Nb3As [Pm-3n]
functional: HSEsol
volume: 16.2 Å³ per atom
lab value: Nb3As (P42/n): volume = 17.22 Å³/atom (diffraction)

LaCsSe2 [P-3m1, #164]
functional: RS-DDH
calculated band gap: 3.40 eV

AgCs2As [Cmcm, #63], +3% biaxial strain parallel to (001)
functional: r2SCAN+D4
static dielectric constant: 11.8

CV2 [P-3m1], +3% uniaxial strain along [0001]
functional: DFT-HSE06
volume: 10.7 Å³ per atom
lab value: unstrained CV2 (Pbcn): volume = 10.99 Å³/atom (diffraction)

Pd3Pt5 [Amm2]
functional: EAM (force field)
bulk modulus: 263 GPa

B2 ZnSc
functional: DFT-PBEsol
volume: 18.0 Å³ per atom
lab value: volume = 18.80 Å³/atom (diffraction)

CuPdMgGe [F-43m, #216]
functional: WC
density of states within about 0.2 eV of the Fermi level: 0.278 states/eV per atom
mean Fermi velocity: 8.900 10⁵ m/s

LiZrIrSn [F-43m]
functional: DFT-PBEsol
volume: 16.5 Å³ per atom

TiMo2Se6 [C2/m, #12], cell parameters taken from Zr2TiSe6
functional: DFT (LDA)
density of states within about 0.2 eV of the Fermi level: 0.547 states/eV per atom

Ag2O3 [Fdd2]
functional: DFT-HSE06
calculated smallest direct gap: 2.124 eV

Pb2HfGeO8 [Cmm2, #35]
functional: DFT-PBEsol
bulk modulus: 177 GPa

AuTa [Cmme, #67]
functional: DFT-PBEsol
remark: without LO-TO splitting
highest zone-center phonon: 185 cm⁻¹